First-principles data

PtHfS4 (space group P2/m), (100)-plane biaxial strain: -1.2% by rev-vdW-DF2 => volume 20.0 Å³/atom
zirconia (space group P4_2/mnm), using the TiO2 cell parameters by RPBE => calculated smallest direct gap 4.207 eV; vs experiment: unstrained ZrO2 (monoclinic, P21/c): smallest direct gap = 5.3 eV (electron energy loss spectroscopy)
CSiO4 (space group F222) by GGA-PBE => mean electron effective mass 0.59 m_e
A15 trivanadium silicide (space group Pm-3n) by GGA-PBEsol => bulk modulus 208 GPa; vs experiment: bulk modulus = 176 GPa (300 K)
Pt3Co3Fe2 (space group R-3m) by RPBE (remark: doubtful: it includes the strain energy of another functional's geometry) => formation energy 0.00 eV/atom
Fe4HoGe2 (space group P4_2/mnm) by GGA-PBE => volume 14.1 Å³/atom
ordered NbW0.5Mo0.5 (space group P2/m), (100)-plane biaxial strain: -1.2% by DFT-LDA => lattice constant a 2.792 Å, lattice constant b 4.426 Å, lattice constant c 5.203 Å, density 12.21 g/cm³, mean distance to the nearest neighbour 2.716 Å, shortest distance from W to its first shell of neighbours 2.722 Å
In3NSb2 (space group Immm) by PBE+D3(BJ) => volume 22.5 Å³/atom
MnGeSSe (space group Pmn2_1) by RPBE => net magnetic moment 1.23 μB/atom
ordered In0.75Ga0.25Se (space group P3m1), ε_[11-20] = -1%, uniaxial by PBE+D3(BJ) => mean electron effective mass 0.08 m_e
magnesium silicon arsenide (space group Pna2_1) by HSE06@PBE => calculated smallest direct gap 2.261 eV; vs experiment: MgSiAs2 (I-42d): band gap = 1.83 eV
WMo (space group Cmme) by r²SCAN => volume 15.8 Å³/atom